Computed values

crystal & space group & system & theory & result & observed \\
\hline
ScInCu₂O₄ & P3̄m1, No. 164 & - & r²SCAN & isotropic shear modulus μ (Hill approximation) 44.30 GPa; modulus of elasticity (Hill average) 120.6 GPa; elastic stiffness constant C11 206.0 GPa; elastic stiffness constant C12 77.21 GPa; elastic stiffness constant C13 108.2 GPa & - \\
AlGa2P3 & Imm2 & at 8 GPa & PBEsol & isotropic shear modulus μ (Hill approximation) 50.85 GPa; modulus of elasticity (Hill average) 133.4 GPa; Hill-averaged Poisson ratio 0.312; aggregate compressional wave velocity VP 6.966 km/s; transverse wave speed cT in a polycrystalline solid 3.639 km/s & - \\
InNaF₄ & R3̄m, No. 166 & - & PET-MAD-S 1.6 (machine-learned potential) & isotropic shear modulus μ (Hill approximation) 28.63 GPa; modulus of elasticity (Hill average) 75.48 GPa; elastic stiffness constant C11 125.1 GPa; elastic stiffness constant C12 70.94 GPa; elastic stiffness constant C13 40.70 GPa; elastic stiffness constant C33 89.08 GPa & - \\
ZnGeCl6 & R-3 & - & MACE-MPA-0 (machine-learned potential) & isotropic shear modulus μ (Hill approximation) 10.17 GPa; modulus of elasticity (Hill average) 26.03 GPa; elastic stiffness constant C11 27.03 GPa; elastic stiffness constant C12 7.59 GPa; elastic stiffness constant C13 17.58 GPa; elastic stiffness constant C33 59.86 GPa & - \\
Fe2CoGa & P4/mmm & - & PET-OMat-S (machine-learned potential) & isotropic shear modulus μ (Hill approximation) 61.51 GPa; modulus of elasticity (Hill average) 161.6 GPa; elastic stiffness constant C11 174.2 GPa; elastic stiffness constant C12 138.8 GPa; elastic stiffness constant C13 111.8 GPa; elastic stiffness constant C33 228.5 GPa & - \\
hcp Ni & P63/mmc & - & MEAM (force field) & isotropic shear modulus μ (Hill approximation) 94.71 GPa; modulus of elasticity (Hill average) 243.1 GPa; total energy with respect to the face-centered cubic phase 20.68 meV per atom; Hill-averaged Poisson ratio 0.283; aggregate compressional wave velocity VP 5.930 km/s; transverse wave speed cT in a polycrystalline solid 3.260 km/s & Ni (Fm-3m): shear modulus 76 GPa (electroformed), Poisson's ratio 0.306 (isotropic, unmagnetised), longitudinal speed of sound 5.6 km/s (approximate), transverse speed of sound 2990 m/s; Ni (fcc, Fm-3m): Young's modulus 200 GPa \\
BN & F-43m & - & MACE-MPA-0 (machine-learned potential) & isotropic shear modulus μ (Hill approximation) 307.0 GPa; modulus of elasticity (Hill average) 713.0 GPa; elastic stiffness constant C11 682.0 GPa; elastic stiffness constant C12 184.9 GPa; elastic stiffness constant C44 353.6 GPa & shear modulus 405 GPa (cubic, polycrystal, 298 K, binderless sintered, grain size 2-12 um), Young's modulus 909 GPa (single crystal), C11 820 GPa (cubic, 298 K), C12 190 GPa (cubic (c-BN)), C44 480 GPa \\
Hg₂Cd₄S₅Te & P3m1, No. 156 & - & PET-MAD-S 1.6+D3(BJ) (machine-learned potential) & isotropic shear modulus μ (Hill approximation) 13.46 GPa; modulus of elasticity (Hill average) 37.41 GPa; elastic stiffness constant C11 80.36 GPa; elastic stiffness constant C12 47.96 GPa; elastic stiffness constant C13 41.55 GPa; elastic stiffness constant C33 84.63 GPa & - \\
MgBr2 & R-3m & on the lattice of MgCl2 & PBE+D3(BJ) & isotropic shear modulus μ (Hill approximation) 25.24 GPa; modulus of elasticity (Hill average) 65.73 GPa; elastic stiffness constant C11 100.6 GPa; elastic stiffness constant C12 39.45 GPa; elastic stiffness constant C13 33.44 GPa & - \\
InAlO3 & Pm-3m & - & MACE-MPA-0 (machine-learned potential) & isotropic shear modulus μ (Hill approximation) 76.20 GPa; modulus of elasticity (Hill average) 194.7 GPa; elastic stiffness constant C11 238.7 GPa; elastic stiffness constant C12 99.77 GPa; elastic stiffness constant C44 81.04 GPa; Hill-averaged Poisson ratio 0.278 & - \\
SnBaP₂O₈ & P3̄m1, No. 164 & - & PET-OMat-S (machine-learned potential) & isotropic shear modulus μ (Hill approximation) 35.05 GPa; modulus of elasticity (Hill average) 89.80 GPa; elastic stiffness constant C11 162.4 GPa; elastic stiffness constant C12 76.16 GPa; elastic stiffness constant C13 30.71 GPa; elastic stiffness constant C33 77.83 GPa & - \\
NbSiC₂ & P6₃mc, No. 186 & - & SevenNet-l3i5 (machine-learned potential) & isotropic shear modulus μ (Hill approximation) 59.42 GPa; modulus of elasticity (Hill average) 160.5 GPa; elastic stiffness constant C11 292.0 GPa; elastic stiffness constant C12 117.5 GPa; elastic stiffness constant C13 122.2 GPa; elastic stiffness constant C33 301.4 GPa & - \\
Hf₂SSe₃ & P3m1, No. 156 & - & PET-MAD-S 1.6+D3(BJ) (machine-learned potential) & isotropic shear modulus μ (Hill approximation) 21.65 GPa; modulus of elasticity (Hill average) 53.89 GPa; elastic stiffness constant C11 123.8 GPa; elastic stiffness constant C12 24.72 GPa; elastic stiffness constant C13 11.01 GPa; elastic stiffness constant C33 35.21 GPa & - \\
Sn₂PbSrO₆ & P4/mmm, No. 123 & - & SevenNet-0 (machine-learned potential) & isotropic shear modulus μ (Hill approximation) 78.87 GPa; modulus of elasticity (Hill average) 200.2 GPa; elastic stiffness constant C11 270.3 GPa; elastic stiffness constant C12 82.10 GPa; elastic stiffness constant C13 81.43 GPa; elastic stiffness constant C33 268.4 GPa & - \\
MoCaBa₂O₆ & Fm3̄m, No. 225 & - & PBEsol & isotropic shear modulus μ (Hill approximation) 67.13 GPa; modulus of elasticity (Hill average) 170.3 GPa; elastic stiffness constant C11 241.4 GPa; elastic stiffness constant C12 63.20 GPa; elastic stiffness constant C44 55.49 GPa & - \\
In₃AlAs₃Bi & Amm2, No. 38 & - & PW91 & isotropic shear modulus μ (Hill approximation) 21.92 GPa; modulus of elasticity (Hill average) 56.69 GPa; Hill-averaged Poisson ratio 0.293; aggregate compressional wave velocity VP 3.710 km/s; transverse wave speed cT in a polycrystalline solid 2.007 km/s; ΘD (elastic) 212.9 K & - \\